First-principles data

LDA gives Pt1 S4 Sn1 in P2/m, no. 10 ((100) in-plane biaxial strain of -1%) a calculated band gap of 0.70 eV.
PET-OMat-S (machine-learned potential) gives IrAgCu in P3m1 (remark: without LO-TO splitting) a top optical phonon of 219 cm-1.
GGA-PBEsol predicts that Bi1 Hg2 K2 Sb1 in P-6m2, no. 187 has a density of 6.379 g/cm³, a mean distance to the nearest neighbour of 3.131 Å, a lattice constant a of 4.881 Å, a lattice constant c of 10.22 Å and a mean distance from the Bi site to its 3 nearest neighbours of 2.818 Å.
r²SCAN gives Al1 As1 Ga3 N3 in Cm, no. 8 an energy of formation of -0.49 eV/atom.
GGA-PBE predicts that K1 Li1 Nb2 O6 in R3, no. 146 has a mean electron mass of 1.13 m_e.
LDA predicts that La1 O9 P3 in C2221, no. 20 (remark: doubtful: it includes the strain energy of another functional's geometry) has an energy of formation of -2.79 eV/atom.
r²SCAN predicts that O8 P4 Zr7 in P-1, no. 2 has an energy of formation of -2.61 eV/atom.
GGA-PBE predicts that Al1 Ga2 Lu1 O6 in R3, no. 146 (remark: doubtful: it includes the strain energy of another functional's geometry) has an energy of formation of -2.43 eV/atom.
r²SCAN predicts that Fe1 Mn2 Ni1 in P4mm, no. 99 has a net moment of 2.25 μB/atom.
CHGNet 0.3.0 (machine-learned potential) gives B1 CdO a highest zone-centre vibration of the computed cell of 384.5 cm⁻¹.
PET-OMat-S (machine-learned potential) gives Co1 Ni1 Si4 in C2/m, no. 12 a volume of 12.9 Å³/atom.
GGA-PBEsol predicts that Ge2 Hf1 O6 Ti1 in I4mm, no. 107 (at 6 GPa) has a volume of 12.1 Å³/atom.
GW (G₀W₀@PBEsol) predicts that InGaO3 in R3m has a calculated smallest direct gap of 2.961 eV. Experiment gives InGaO3 (β-Ga2O3 type, C2/m) a band gap of 3.3 eV (approximate).
PET-OMat-S (machine-learned potential) gives Se1 Sn1 in P42/mmc, no. 131 a bulk modulus of 32 GPa. Experiment gives Se1 Sn1 (alpha-Se1 Sn1, GeS type, orthorhombic Pnma) a bulk modulus of 31.1 GPa (synchrotron powder XRD in DAC).
RPBE gives As2 Fe1 Pd1 Se2 in P21, no. 4 a calculated smallest direct gap of 0.543 eV.
GGA-PBEsol gives a 2D slab of Fe1 Mn1 Te2 (+1% in-plane uniaxial strain perpendicular to the shortest lattice vector) a net moment of 0.95 μB/atom.